CuP10 (P-1) | RPBE//rev-vdW-DF2 (remark: not checked against measurements) | heat of formation (from solid Cu and black phosphorus) -0.10 eV/atom
Ti7Br16 (Pnnm) | r²SCAN+rVV10//rev-vdW-DF2 (remark: not checked against measurements; has imaginary modes; open d shells are described poorly without a U) | heat of formation (from solid Ti and Br₂ gas) -1.62 eV/atom
B1 Pt2 (P6$_{3}$/mmc) | optB88-vdW//rev-vdW-DF2 (remark: not checked against measurements) | heat of formation -0.15 eV/atom
Ni1 O1 (R$\bar{3}$m) | rev-vdW-DF2 (remark: not checked against measurements; open d shells are described poorly without a U) | heat of formation -0.75 eV/atom [observed: formation enthalpy = -239.7 kJ/mol (powder, 298 K, experimental value from Kubaschewski's thermochemical tables)]